{"compound": "8H-zinc sulphide", "space_group": "P6_3mc, hexagonal", "system": "(11-20) plane strained biaxially by +2.4%, remaining dimensions unchanged", "method": "PBEsol", "electron effective mass [m₀]": 0.16, "measured": "unstrained ZnS (phase not stated): electron mass 0.28 m_e (at Γ)"}
{"compound": "strontium metaniobate", "space_group": "P-31m, trigonal", "method": "M06-SX", "computed direct gap Eg,dir [eV]": 6.040, "median energy of optical excitations [eV]": 10.36, "measured": "SrNb2O6 (P21/c): band gap 4.18 eV (powder, UV-vis diffuse reflectance absorption edge)"}
{"compound": "AlCu2Ag2", "space_group": "Imm2, orthorhombic", "system": "uniaxial ε_[100] = -3%, ε⊥ = 0", "method": "r2SCAN", "remark": "doubtful", "energy relative to the unstrained structure [meV/atom]": 8.041}
{"compound": "GaNbZrC", "space_group": "P3m1, trigonal", "system": "P3m1 site ordering, fraction of unlike pairs = 33%", "method": "r2SCAN", "density ρ [g/cm3]": 7.090, "nearest-neighbor distance averaged over all atoms [angstrom]": 2.391, "unit cell dimension a [angstrom]": 3.214, "cell length c [angstrom]": 27.84}
{"compound": "Zr2TaMoGe2", "space_group": "Pmc21", "method": "PET-OMat-S (machine-learned potential)", "ΔHf [eV/atom]": -0.64}
{"compound": "BiCdBaNa", "space_group": "P4/nmm, tetragonal", "method": "PET-OMat-S (machine-learned potential)", "mean atomic volume [Å³ per atom]": 34.9}
{"compound": "NbBi3O7", "space_group": "C222_1, orthorhombic", "system": "(010) plane strained biaxially by +2.4%, remaining dimensions unchanged", "method": "r2SCAN", "reciprocal of the direction-averaged inverse hole effective mass [m₀]": 1.329, "energy relative to the unstrained structure [meV/atom]": 13.77, "mean biaxial stress (tension positive) [GPa]": 6.251}
{"compound": "Cd5ZnS2Te4", "space_group": "Cm", "method": "HSE06", "computed bandgap [eV]": 1.38}
{"compound": "Sr2N2S", "space_group": "C2/c", "method": "PBEsol", "ΔHf [eV/atom]": -1.20}
{"compound": "MoNi7", "space_group": "P-6m2", "system": "+1% biaxial strain in the (0001) plane", "method": "PET-OMat-S (machine-learned potential)", "energy relative to the unstrained structure [meV/atom]": 2.715, "mean biaxial stress (tension positive) [GPa]": 3.784}
{"compound": "La2Ba2O5", "space_group": "P4/mmm, tetragonal", "method": "TM", "electron effective mass [m₀]": 0.43}
{"compound": "In3Ga2BSb6", "space_group": "P3m1", "system": "+2% biaxial strain in the (11-20) plane", "method": "r2SCAN", "mean atomic volume [Å³ per atom]": 31.1}
{"compound": "In2Sn3Se6", "space_group": "P-31m, trigonal", "method": "r2SCAN", "mean atomic volume [Å³ per atom]": 27.6}
{"compound": "FeSb2O6", "space_group": "P-31m, trigonal", "method": "PBEsol", "ΔHf [eV/atom]": -1.34}
{"compound": "InS2", "space_group": "P-3m1, trigonal", "method": "PBEsol", "mean atomic volume [Å³ per atom]": 20.2}
{"compound": "Ga4Y5", "space_group": "C2/m, monoclinic", "system": "using the La5Ga4 cell parameters", "method": "HSE06", "computed bandgap [eV]": 0.00}
{"compound": "Pb3Te2Br2", "space_group": "C2/m, monoclinic", "method": "HSE06", "computed bandgap [eV]": 1.62}
{"compound": "Mn2ScB6", "space_group": "Immm, orthorhombic", "method": "BLYP", "density of electronic states g(E) within roughly 0.2 eV on either side of the Fermi level [states/eV per atom]": 0.444, "DOS spin polarization near EF [%]": 9.52, "maximum local spin moment [Bohr magnetons]": 0.600}
{"compound": "TiNiSi3", "space_group": "Cmmm", "method": "HSE06", "lowest ω_opt(Γ) (< 0 if imaginary) [cm⁻¹]": 74.06}
{"compound": "CuNi3O", "space_group": "Pm-3m, cubic", "method": "PET-OMat-S (machine-learned potential)", "compression modulus [GPa]": 81}
{"compound": "YbTlF3", "space_group": "Pm-3m, cubic", "method": "PBEsol", "onset of the high-absorption region (α ≥ 10/μm) [eV]": 4.476, "reflectance (589 nm) [%]": 9.345, "589 nm refractive index": 1.881, "absorption index k at 589 nm": 0.000, "193 nm refractive index": 2.058, "absorption index k at 193 nm": 0.880}
{"compound": "NbCo2Ge2", "space_group": "I4/mmm, tetragonal", "method": "vdW-DF2", "ΔHf [eV/atom]": 0.05}
{"compound": "Fe15Mn", "space_group": "Pm-3m, cubic", "method": "vdW-DF2", "density of electronic states g(E) within roughly 0.4 eV on either side of the Fermi level [states/eV per atom]": 1.065, "DOS spin polarization near EF [%]": 30.35, "maximum local spin moment [Bohr magnetons]": 2.427}
{"compound": "MoV2CrO6", "space_group": "R3, rhombohedral", "system": "-1.6% (0001) biaxial strain", "method": "r2SCAN", "remark": "doubtful", "computed bandgap [eV]": 0.00}